DFT results

Formula, Symmetry, Case, Method, Remark, Result, expt.
As2Sb2S3Te3, Cm, -, LDA, doubtful: the gap is so narrow that the bands may be crossed or inverted, computed lowest direct bandgap 0.138 eV, -
ordered MgS0.5Se0.5, P-4m2, (001) in-plane biaxial strain of +2%, LDA, -, computed lowest direct bandgap 2.595 eV, -
ordered PbS0.5Se0.5, R-3m, "under biaxial strain of +1.5% in the (0001) plane, other dimensions fixed", r2SCAN, -, lowest zone-centre optic mode frequency (negative when imaginary) -31.63 cm⁻¹, -
ZnNi2O4, Fd-3m, -, PET-OMat-S (machine-learned potential), -, ΔE relative to I41/a 6.15 meV/atom, -
V2PtNiSi2, R3m, -, SCAN, -, atomic volume 15 Å³/atom, -
cubic ZrO2, Fm-3m, at 3 GPa, rigid-ion Morse (force field), -, atomic volume 11 Å³/atom, ZrO2 (Fm-3m) at ambient pressure: volume = 11.34 Å³/atom (diffraction)
RbCaBr2I, Pmma, -, AM05, -, lowest zone-centre optic mode frequency (negative when imaginary) -30.27 cm⁻¹, -
ScTaO2, Pnnm, "under biaxial strain of +1% in the (100) plane, other dimensions fixed", PBEsol, -, computed E_gap 0.0 eV, -